HSE06 predicts that AlB3N4 (P-43m) (P = 16 GPa) has a calculated direct band gap of 5.073 eV.
DD-PBE0 gives high-pressure clinoenstatite (MgSiO3) (C2/c) (P = 8 GPa) a calculated direct band gap of 8.981 eV. Measurements on MgSiO3 (enstatite, Pbca) at ambient pressure find a band gap of 8.8 eV (300 K, normal-incidence specular reflectance).
r²SCAN+SOC gives ordered SnS0.75Se0.25 (I4/mmm) (same cell size and shape as Pb4S3Se) (remark: doubtful: the gap is so narrow that the bands may be crossed or inverted) a calculated direct band gap of 0.082 eV. In the lab, SnS0.75Se0.25 (alloy, orthorhombic, Pnma) shows a smallest direct gap of 1.2 eV (film, UV-Vis transmission).
PBE0-1/3+SOC predicts that MgBe2SeS2 (Cc) (ε = +2.4% along [001], all other strain components zero) has a calculated direct band gap of 5.263 eV, a strain energy per atom of 4.192 meV/atom and a uniaxial stress (tension positive) of 3.110 GPa.
GW (G0W0 from PBEsol) gives HfTiGe2O8 (Pmmm) a calculated direct band gap of 3.055 eV.
HISS gives Fr6H2BrCl3 (Cm) (biaxially strained by +3% in the (100) plane, cell otherwise fixed) a calculated direct band gap of 3.897 eV, a strain energy per atom of 5.353 meV/atom and a mean in-plane normal stress in the tension-positive convention of 0.633 GPa.
mTASK predicts that the tin sulfide SnS2 (R-3m) has a calculated direct band gap of 2.426 eV. Measurements on SnS2 (CdI2 type, P-3m1) find a smallest direct gap of 2.88 eV (single crystal, forbidden direct transitions, optical absorption).
r²SCAN+rVV10 predicts that Pb3CdSnS5 (R3m) has a calculated direct band gap of 0.531 eV.
LDA predicts that ordered CaS0.5Se0.5 (P4/mmm) has a calculated direct band gap of 1.859 eV.
HSE06 predicts that KCN (Pnma) (remark: doubtful: two programs disagree under PBEsol) has a calculated direct band gap of 6.933 eV.
TASK gives Cs2LiInCl6 (P-3m1) a calculated direct band gap of 5.322 eV.
r²SCAN0 gives the strontium magnesium phosphide SrMg5P4 (P-3m1) a calculated direct band gap of 3.671 eV.
DD-r²SCANH+SOC gives the tungsten selenide WSe2 (R3m) (same cell size and shape as WS2) a calculated direct band gap of 1.943 eV. In the lab, WSe2 (P63/mmc) shows a smallest direct gap of 1.69 eV (as the energy of the A exciton, extrapolated to 0 K, by reflectance contrast spectroscopy, on a flake 20 nm thick).
LDA predicts that ordered Mo0.25W0.75Te2 (P-6m2) has a calculated direct band gap of 1.118 eV.
HSE06 predicts that AlNbO4 (P21212) has a calculated direct band gap of 4.096 eV.
r²SCAN+SOC gives CdN6 (C2) (+1.2% uniaxial strain along [100]) a calculated direct band gap of 2.764 eV.
HSE06 gives Cu2MgSiS4 (I-42m) a calculated direct band gap of 3.003 eV. Measurements on Cu2MgSiS4 (Pmn21) find a band gap of 3.2 eV (powder, UV/Vis/NIR diffuse reflectance).
LAK predicts that ordered Sc0.5Ga0.5N (Cm) (uniaxial [010] strain of -2%) has a calculated direct band gap of 2.826 eV.
DD-RSH-CAM predicts that ScSbSe3 (P21/m) (uniaxial [100] strain of -1%) has a calculated direct band gap of 1.589 eV.
PBEsol+SOC predicts that the rubidium cesium scandium selenide RbCsSc2Se4 (P-6m2) (same cell size and shape as RbCsSc2S4) has a calculated direct band gap of 1.768 eV.
evGW0@r²SCAN gives the calcium yttrium tin oxide CaY2SnO6 (R3) a calculated direct band gap of 6.017 eV.
evGW@r²SCAN gives the magnesium zirconium sulfide Mg6ZrS8 (Fm-3m) a calculated direct band gap of 4.065 eV.
HSE06 gives MgZnO2 (R3m) a calculated direct band gap of 3.182 eV. In experiments on MgZnO2 (alloy, P63mc), the band gap is 4.5 eV (film).
HSE06 gives the potassium sodium tantalum oxide K2NaTa3O9 (P-3m1) a calculated direct band gap of 3.867 eV.
evGW0@r²SCAN gives BaAu2SiTe3Se (P1) (uniaxial [100] strain of +0.8%) a calculated direct band gap of 1.695 eV.
DD-RSH-CAM predicts that CaHN (I4mm) has a calculated direct band gap of 4.332 eV.
rVV10 predicts that GeSiC3 (R-3m) has a calculated direct band gap of 0.629 eV.
PBEsol gives ordered Al0.25In0.75P (P-43m) (ε = -3% along [111], all other strain components zero) a calculated direct band gap of 1.228 eV. In the lab, Al0.25In0.75P (alloy, P63mc) shows a band gap of 2.05 eV (nanostructure, 300 K, cathodoluminescence).
RS-DDH predicts that CdZnTe2 (Pmm2) (-1% biaxial strain in the (001) plane) has a calculated direct band gap of 1.695 eV.
HSEsol+SOC predicts that the lutetium hafnium oxide Lu2HfO5 (Cmcm) has a calculated direct band gap of 5.731 eV.
PBEsol predicts that GaAl4P2As3 (R3m) has a calculated direct band gap of 1.507 eV.
r2SCAN gives CdSbO2I (P21/m) a calculated direct band gap of 2.256 eV.